DFT results

## Cd2Hg2SeSTe2 (Pmm2, No. 25), -1% biaxial strain in the (001) plane
DFT (LDA) results
distance from mercury to the furthest atom in its first coordination sphere: 2.770 Å
strain component in the direction normal to (001): 1.459 %

## cesium sodium chromium fluoride (Cs$_{2}$NaCrF$_{6}$) (No. 225)
MACE-MPA-0 (machine-learned potential) results
mean atomic volume: 17.7 A^3/atom
measured: Cs2NaCrF6 (R-3m): volume 16.88 Å³/atom (diffraction)

## elemental ruthenium (Ru) (No. 225)
GFN1-xTB (tight binding) results
Hill-averaged shear modulus G$_{H}$: 151.5 GPa
Young's modulus (Voigt–Reuss–Hill average): 367.8 GPa
stiffness matrix element C11: 347.4 GPa
stiffness matrix element C12: 148.1 GPa
stiffness matrix element C44: 200.6 GPa
Hill-averaged Poisson ratio: 0.214
measured: Ru (P63/mmc): shear modulus 172.6 GPa, Young's modulus 430 GPa; Ru (hcp, P63/mmc): Poisson's ratio 0.251

## cobalt(II) niobate (CoNb$_{2}$O$_{6}$) (No. 136)
rSCAN results
net magnetic moment μ: 0.33 μB per atom